Simulation summary

MnFe2CuN (space group P4/mmm)
functional: r2SCAN meta-GGA
ρ: 7.203 g/cm3
mean nearest-neighbor separation: 2.059 Å
cell parameter a: 3.765 Å
cell parameter along the c axis: 3.971 Å
average distance from the Fe site to its 2 nearest neighbors: 1.883 Å

Sr2NH (space group R3m)
functional: DD-RSH-CAM
calculated lowest direct band-gap energy E$_{dir}$: 3.309 eV

pyrophanite (MnTiO$_{3}$)
functional: r2SCAN meta-GGA
remark: without LO-TO splitting
highest phonon wavenumber at q = 0 (without LO–TO splitting): 668 cm-1
experiment: highest zone-centre phonon = 684 cm⁻¹ (ilmenite, ceramic, 300 K, Raman spectroscopy)

O2 Sr1 (space group No. 71), 2.5 GPa
functional: DD-r2SCANH
calculated E$_{g}$: 6.01 eV

AlGa3As2Sb2 (space group C2)
functional: B3PW91
calculated E$_{g}$: 1.46 eV

TiMoSSe3 (space group P3m1), +1.6% biaxial strain in the (0001) plane, other dimensions held
functional: DFT-LDA
D(E) averaged from about 0.2 eV below to about 0.2 eV above E$_{F}$: 0.365 states/eV per atom
strain energy: 6.759 meV/atom
mean in-plane stress (negative in compression): 3.317 GPa

As1 Ru1 Te1 (space group No. 14), sheared by +1.8% between the [100] and [010] axes
functional: RS-DDH
calculated E$_{g}$: 1.32 eV

F2 Mn2 O1 Sr2 Te2 (space group No. 139), uniaxially strained by -1% along [110]
functional: CHGNet 0.3.0 (machine-learned potential)
remark: without LO-TO splitting
highest phonon wavenumber at q = 0 (without LO–TO splitting): 324 cm-1

Cu1 Mg4 Tl1 (space group No. 97)
functional: DFT-LDA
remark: doubtful: it includes the strain energy of another functional's geometry
formation enthalpy: -0.02 eV/atom

Al2PSb (space group Pmc21)
functional: DFT-LDA
volume per atom: 24.1 Å^3/atom

Ca1 Pd1 Te1 (space group No. 216)
functional: PET-OMat-S (machine-learned potential)
formation enthalpy: -1.07 eV/atom

orthorhombic BeSiN$_{2}$, 2.5 GPa
functional: DFT (PBEsol)
remark: without LO-TO splitting
highest phonon wavenumber at q = 0 (without LO–TO splitting): 938 cm-1

MoSbBi (space group I4/mmm), at 1 GPa
functional: HSE06+D3(BJ)
calculated E$_{g}$: 0.00 eV

In3 S2 (space group No. 166)
functional: DFT (PBEsol)
remark: without LO-TO splitting
highest phonon wavenumber at q = 0 (without LO–TO splitting): 207 cm-1

Ni1 Pd2 Sc3 (space group No. 123)
functional: DFT (PBEsol)
minimum optical phonon frequency ω$_{min}$ at the Γ point (imaginary modes negative): 79.08 cm-1
phonon-induced electrical resistivity parallel to the basal plane at 300 K: 10.97 μΩ cm
phonon-limited resistivity along the c axis at 300 K: 11.89 μΩ cm
electron-phonon mass enhancement parameter λ: 0.322
300 K electron mean free path: 7.751 nm

Pd3Ag (space group Pm-3m), -2.25% biaxial strain in the (001) plane
functional: MACE-MPA-0 (machine-learned potential)
minimum optical phonon frequency ω$_{min}$ at the Γ point (imaginary modes negative): 118.2 cm-1